DFT results

When Co3Ni5Si8 [Pm] is calculated with SevenNet-l3i5 (machine-learned potential) (remark: without LO-TO splitting), the highest optical phonon frequency at Γ is 410 cm^-1.
We ran PBE+D3(BJ) on MgSnO2 [Pm] (at 7.5 GPa) and found that its average electron effective mass is 0.50 mₑ.
We ran WC on La2SbO2 [I4/mmm] (on the lattice of La2BiO2) and found that its density of states within about 0.2 eV of the Fermi energy is 0.177 states/eV per atom.
When Ba3LaPb2 [Immm] is calculated with PBEsol, the calculated density is 6.476 g/cc, the average nearest-neighbor distance ⟨dNN⟩ is 3.481 Å, the lattice parameter a is 4.993 Å, the lattice parameter b is 5.370 Å, the lattice parameter c is 18.46 Å and the ⟨dNN⟩ (Pb site, 9-fold coordination) is 3.635 Å.
When TaWMo2 [Cmm2] is calculated with PBEsol (remark: without LO-TO splitting), the highest optical phonon frequency at Γ is 253 cm^-1.
We ran PW91 on a nanosheet of In2TeSe and found that its min. optical phonon freq. at Γ (imag. as negative) is 37.15 cm^-1.
When hexagonal diamond Sn [P63/mmc] is calculated with r2SCAN, the lattice parameter a is 4.630 Å, the lattice parameter c is 7.624 Å, the calculated density is 5.569 g/cc, the average nearest-neighbor distance ⟨dNN⟩ is 2.840 Å and the shortest interatomic distance involving Sn is 2.840 Å. When Sn (white tin, I41/amd) is measured, the density is 7.3 g/cm³ (293 K).
We ran MACE-MPA-0 (machine-learned potential) on Ti2PdZn [P4/mmm] (+1% biaxial strain in the (001) plane) and found that its E(ε) − E(0) is 1.055 meV per atom and its direction-averaged in-plane stress σip (positive for tension) is 1.073 GPa.
We ran EAM (force field) on TaW2Mo2 [Cm] and found that its arithmetic mean of the Voigt and Reuss shear moduli is 121.2 GPa, its VRH-averaged elastic modulus E is 315.2 GPa, its VRH Poisson's ratio is 0.300, its polycrystalline longitudinal sound velocity is 5.284 km/s, its isotropic aggregate VS is 2.825 km/s and its elastic Debye temperature θD is 371.4 K.
We ran PBEsol on a nanosheet of GaTe (-2% biaxial strain in its plane) and found that its ionization potential is 5.23 eV.
We ran PET-OMat-S (machine-learned potential) on Ta3AlC2 [P63/mmc] (-2.4% biaxial strain in the (10-10) plane) and found that its cell volume per atom is 13.0 Å^3/atom. When unstrained Ta3AlC2 (P63/mmc) is measured, the volume is 13.18 Å³/atom (293 K, diffraction).
When CuSnO3 [C2/m] is calculated with MACE-MPA-0 (machine-learned potential) (remark: without LO-TO splitting), the highest optical phonon frequency at Γ is 628 cm^-1.
We ran rev-vdW-DF2 on SiSeI2 [C2/m] and found that its lattice parameter b is 3.601 Å, its calculated density is 4.666 g/cc, its average nearest-neighbor distance ⟨dNN⟩ is 2.526 Å and its conventional unit-cell parameter β is 117.9 deg.
We ran PET-MAD-S 1.6 (machine-learned potential) on WMo3N4 [C2/m] and found that its heat of formation is -0.47 eV/atom.
We ran HSE06 on a nanosheet of MoTe2 and found that its calculated Eg (direct) is 1.573 eV.
We ran PBE on Ag5PS4Cl2 [Amm2] (-1.6% biaxial strain in the (010) plane) and found that its average electron effective mass is 0.23 mₑ.